AlB2N2P in Cm
functional: GGA-PBEsol
computed band gap E$_{g}$: 1.34 eV

fluorite-type CoSi$_{2}$, uniaxially strained by -3% along [110]
functional: LDA
computed band gap E$_{g}$: 0.00 eV

AlGa$_{2}$As$_{3}$ in #156, biaxial ε$_{∥}$ = +1.5%, (0001) plane
functional: GW (G₀W₀@PBE)
computed band gap E$_{g}$: 1.10 eV

xifengite (Fe$_{5}$Si$_{3}$), biaxial ε$_{∥}$ = -3.6%, (0001) plane
functional: LDA
computed band gap E$_{g}$: 0.00 eV
experiment: unstrained Fe5Si3 (P63/mcm): band gap 0 eV (metallic, no gap)

Ga4PAs2Sb in R3m, +3% biaxial strain in the (0001) plane, other dimensions held
functional: GGA-PBEsol
computed band gap E$_{g}$: 0.00 eV

Ti$_{2}$SrBaO$_{6}$ in #225
functional: HSEsol
computed band gap E$_{g}$: 3.06 eV
experiment: Ba0.5Sr0.5TiO3 (alloy, Pm-3m): optical gap 3.2 eV (film, spin-coated at 8000 rpm on Si, annealed at 850 C, Tauc plot from reflectance)

NiBr$_{2}$ in #166
functional: r2SCAN0
computed band gap E$_{g}$: 4.75 eV
experiment: band gap 3.5 eV (single crystal, 100 K, photoconductivity)

LaKTe$_{2}$ in #166, uniaxially strained by -2% along [1$\bar{1}$00]
functional: PBE0@PBE
computed band gap E$_{g}$: 2.72 eV

Zn$_{3}$S$_{2}$Se in #21, uniaxially strained by +1.2% along [010]
functional: PW91
computed band gap E$_{g}$: 0.99 eV

SnGeSi$_{2}$O$_{8}$ in #44
functional: WC
computed band gap E$_{g}$: 2.35 eV

HgMn$_{2}$SeTe$_{2}$ in #156, at the lattice parameters of Zn$_{2}$HgSeTe$_{2}$
functional: PW91
computed band gap E$_{g}$: 0.00 eV

Pt6GaPb in P4/mmm, +1% biaxial strain in the (100) plane
functional: WC
computed band gap E$_{g}$: 0.00 eV

NbBiLi$_{2}$O$_{6}$ in #148
functional: LDA
computed band gap E$_{g}$: 1.60 eV

4H-SiC in P63mc, started as P63mc
functional: GW (G₀W₀@PBE)
computed band gap E$_{g}$: 3.06 eV
experiment: band gap 3.27 eV (4H, 298 K)

CrCsP$_{2}$Se$_{7}$ in #5, at a pressure of 1.5 GPa
functional: HSEsol
computed band gap E$_{g}$: 1.94 eV

Zn$_{2}$CdMgS$_{4}$ in #8
functional: LDA
computed band gap E$_{g}$: 1.79 eV

Cu2InGaSe4 in I-4, +4.5% uniaxial strain along [001]
functional: GGA-PBEsol
computed band gap E$_{g}$: 0.00 eV

Lu$_{2}$MgS$_{4}$ thiospinel, starting from the I41/amd structure
functional: HSE06@PBE
computed band gap E$_{g}$: 2.94 eV

TiZrPtS$_{6}$, isolated sheet, under an in-plane biaxial strain of +1.5%
functional: HSE06
computed band gap E$_{g}$: 1.84 eV

InOBr in #59, uniaxially strained by +4.5% along [010]
functional: HSE06@PBE
computed band gap E$_{g}$: 2.84 eV

NaPb3 in P4/mmm
functional: r2SCAN+rVV10
computed band gap E$_{g}$: 0.00 eV
experiment: NaPb3 (cubic, Pm-3m): band gap 0 eV (a metal, no gap)

cubic BaCaTi2O6 in Fm-3m, +0.75% (111) biaxial strain
functional: r2SCAN+SOC
computed band gap E$_{g}$: 2.17 eV

Sr2SeSO2 in R3m
functional: vdW-DF-C09
computed band gap E$_{g}$: 0.56 eV

ZnCd$_{2}$SSe$_{2}$ in #8, +2% (100) biaxial strain, out-of-plane dimension fixed
functional: r²SCAN
computed band gap E$_{g}$: 1.19 eV